Computed values

[r2SCAN+SOC] LaRh6Sn4 in P-6m2, hexagonal, Ir substituting for Rh (12-fold site), 1 out of 18: D(E) averaged from about 0.4 eV below to about 0.4 eV above EF = 0.464 states/eV per atom
[HISS] Ti4InBiN2 in P-6m2, hexagonal: D(E) averaged from about 0.4 eV below to about 0.4 eV above EF = 0.446 states/eV per atom
[rev-vdW-DF2] BaIn6Ga2 in P4/mmm, tetragonal (remark: doubtful): D(E) averaged from about 0.4 eV below to about 0.4 eV above EF = 0.460 states/eV per atom
[LDA] Mo2Ru4CuAl in R-3m, rhombohedral, neutral Mo on the Ru site (8-fold site), supercell size: 32 atoms: D(E) averaged from about 0.4 eV below to about 0.4 eV above EF = 0.506 states/eV per atom
[r2SCAN] Sr5Au4Ge in P4/mmm: D(E) averaged from about 0.4 eV below to about 0.4 eV above EF = 0.546 states/eV per atom
[r2SCAN+SOC] Sr2Ca6IrPd in Fm-3m, cubic: D(E) averaged from about 0.4 eV below to about 0.4 eV above EF = 0.693 states/eV per atom
[PBEsol] Ta3WCo8 in P3m1, trigonal, Ti substituting for Ta (next to 12 Co, 1 Ta and 3 W), 1 out of 9: D(E) averaged from about 0.4 eV below to about 0.4 eV above EF = 1.454 states/eV per atom
[SCAN] MgZr3 in Pmmn, orthorhombic, neutral Mg vacancy, supercell size: 32 atoms: D(E) averaged from about 0.4 eV below to about 0.4 eV above EF = 1.121 states/eV per atom
[LDA] InFeIr2O7 in Imma (remark: not the ground state): D(E) averaged from about 0.4 eV below to about 0.4 eV above EF = 0.699 states/eV per atom, spin polarization ratio near the Fermi energy = -13.25 %, largest on-site spin moment = 3.448 Bohr magnetons
[r2SCAN-L] B2 nickel monoaluminide, Sc substituting for Ni, 1 out of 16: D(E) averaged from about 0.4 eV below to about 0.4 eV above EF = 0.498 states/eV per atom
[r2SCAN+SOC] HfZr3Zn8 in P3m1, trigonal, neutral Zr on the Zn site (site 1 of 4), supercell size: 36 atoms: D(E) averaged from about 0.4 eV below to about 0.4 eV above EF = 0.847 states/eV per atom
[LDA] alpha-nickel monosulfide in P63/mmc, hexagonal, P substituting for S, -1.5% equibiaxial strain parallel to (0001), P doping level 8.33%: D(E) averaged from about 0.4 eV below to about 0.4 eV above EF = 0.647 states/eV per atom
[PBEsol] CaCoO2 in Cmmm, orthorhombic: D(E) averaged from about 0.4 eV below to about 0.4 eV above EF = 0.864 states/eV per atom, spin polarization ratio near the Fermi energy = -96.46 %, largest on-site spin moment = 2.132 Bohr magnetons
[PBEsol] MgW4Ir5 in P4/mmm, tetragonal, Cr substituting for W (site 1 of 2), 1 out of 16 (remark: doubtful): D(E) averaged from about 0.4 eV below to about 0.4 eV above EF = 0.606 states/eV per atom, M_tot per cell = 0.643 Bohr magnetons
[r2SCAN+rVV10] Ca2MgCu3As4 in P-4m2, tetragonal: D(E) averaged from about 0.4 eV below to about 0.4 eV above EF = 0.125 states/eV per atom
[SOGGA] MnCu4In in P63mc, hexagonal: D(E) averaged from about 0.4 eV below to about 0.4 eV above EF = 0.362 states/eV per atom, spin polarization ratio near the Fermi energy = -3.61 %, largest on-site spin moment = 3.861 Bohr magnetons; vs lab value: ordered moment = 4.5 μB (for Mn, at 22 K, by neutron diffraction)
[rSCAN] Si5CGe4 in P1, Sb substituting for Ge (site 4 of 4), 1 in 12: D(E) averaged from about 0.4 eV below to about 0.4 eV above EF = 0.091 states/eV per atom
[rVV10] SnZnSeTe in Cm, monoclinic, neutral Zn vacancy, supercell size: 36 atoms: D(E) averaged from about 0.4 eV below to about 0.4 eV above EF = 0.088 states/eV per atom
[HSE06] Hf4CoBi2 in C2/c: D(E) averaged from about 0.4 eV below to about 0.4 eV above EF = 0.511 states/eV per atom
[r2SCAN+D3(BJ)] WVS3Te in P3m1, trigonal, neutral S on the Te site (next to 3 W), supercell size: 36 atoms: D(E) averaged from about 0.4 eV below to about 0.4 eV above EF = 0.213 states/eV per atom, spin polarization ratio near the Fermi energy = -5.45 %, M_tot per cell = 6.11 Bohr magnetons, largest on-site spin moment = 1.204 Bohr magnetons
[HSE12s] FePt3Ni2 in Cmmm, orthorhombic (remark: doubtful: the cells may be in different spin or electronic states, so their differences needn't come from the stated change): D(E) averaged from about 0.4 eV below to about 0.4 eV above EF = 0.263 states/eV per atom, spin polarization ratio near the Fermi energy = -28.18 %, largest on-site spin moment = 3.853 Bohr magnetons
[r2SCAN+rVV10] Cu2Sb-type manganese aluminum germanide, Sb substituting for Al, 1 out of 8: D(E) averaged from about 0.4 eV below to about 0.4 eV above EF = 0.417 states/eV per atom, spin polarization ratio near the Fermi energy = 14.70 %, M_tot per cell = 21.63 Bohr magnetons, largest on-site spin moment = 2.999 Bohr magnetons
[MS1] Rh2CoAl4 in P4/mmm: D(E) averaged from about 0.4 eV below to about 0.4 eV above EF = 0.415 states/eV per atom
[vdW-DF2] NbSn4S8Se2 in P-3m1: D(E) averaged from about 0.4 eV below to about 0.4 eV above EF = 0.202 states/eV per atom